cubic potassium hexachlororhenate by r2SCAN (remark: not the ground state) => net spin moment 0.33 μB per atom
orthorhombic NbPt (Pnma, No. 62), fixed NbCo cell by r2SCAN => θD from elastic constants 378.3 K
VNbCo6 (P-6m2) by WC (remark: doubtful: it includes the strain energy of another functional's geometry) => heat of formation -0.19 eV/atom
trigonal NaAlTe2 (P-3m1, No. 164) by r2SCAN => C13 16.76 GPa, C33 61.91 GPa, C44 17.86 GPa, Voigt-Reuss-Hill Poisson ratio ν_VRH 0.260, longitudinal wave velocity of the polycrystalline aggregate 3.826 km s⁻¹, transverse acoustic velocity vT in polycrystalline form 2.180 km s⁻¹
rhombohedral IrCo3Ag (R3m, No. 160) by r2SCAN => unit-cell parameter a 2.656 angstrom, cell length c 32.17 angstrom, mass per unit volume 12.08 g cm⁻³, avg. NN distance rNN 2.530 angstrom
trigonal In3Ga4BAs8 (P3m1, No. 156) by PET-OMAD-S (machine-learned potential) => mean atomic volume 23.6 Å³ per atom
orthorhombic Zr2Al3 (Fdd2, No. 43), (001) plane strained biaxially by -2% by LDA => N(E) within ~0.2 eV of EF 0.570 states/eV per atom
orthorhombic Cd3Mg2Se4Te (Imm2, No. 44) by SevenNet-l3i5+D3(BJ) (machine-learned potential) => lowest optical-branch frequency at the BZ center (negative for an imaginary mode) 27.11 cm⁻¹
cubic W3Ni (Pm-3n, No. 223) by AM05 (remark: doubtful: it includes the strain energy of another functional's geometry) => heat of formation 0.13 eV/atom
tetragonal SnGeAs2 (I-42d, No. 122) by r2SCAN (remark: doubtful: it relaxed to a cell whose proportions differ from the given one's by over 8%) => mean atomic volume 25.5 Å³ per atom
tetragonal Co2AgAl (P4/mmm, No. 123), fixed Co2CuAl cell by PBEsol => N(E) within ~0.2 eV of EF 1.020 states/eV per atom, Fermi velocity averaged over the Fermi surface 2.258 10⁵ m/s, spin polarization around the Fermi energy -67.25 %, largest atomic spin magnetic moment 0.934 μB
monoclinic Cd3Al2P4 (C2/c, No. 15) by r2SCAN => transverse acoustic velocity vT in polycrystalline form 2.570 km s⁻¹, θD from elastic constants 303.6 K
alpha-quartz SiO2 (P3221) by SevenNet-0 (machine-learned potential) => mean atomic volume 13.4 Å³ per atom [measured: volume 12.58 Å³/atom (diffraction)]
hexagonal Nb4ZnAlC2 (P-6m2, No. 187) by PET-OMat-S (machine-learned potential) => C44 93.70 GPa, Voigt-Reuss-Hill Poisson ratio ν_VRH 0.262, longitudinal wave velocity of the polycrystalline aggregate 6.226 km s⁻¹, transverse acoustic velocity vT in polycrystalline form 3.535 km s⁻¹, θD from elastic constants 476.2 K
monoclinic HgTl2PbBr4 (C2/m, No. 12), (100) plane strained biaxially by -0.5% by r2SCAN => calculated band gap Eg 2.19 eV
hexagonal TiAuAl (P6_3/mmc, No. 194), under biaxial strain of +1.5% in the (10-10) plane, other dimensions fixed by HSE06 => N(E) within ~0.2 eV of EF 0.574 states/eV per atom, energy relative to the unstrained structure 7.001 meV/atom, mean in-plane stress (negative in compression) 4.555 GPa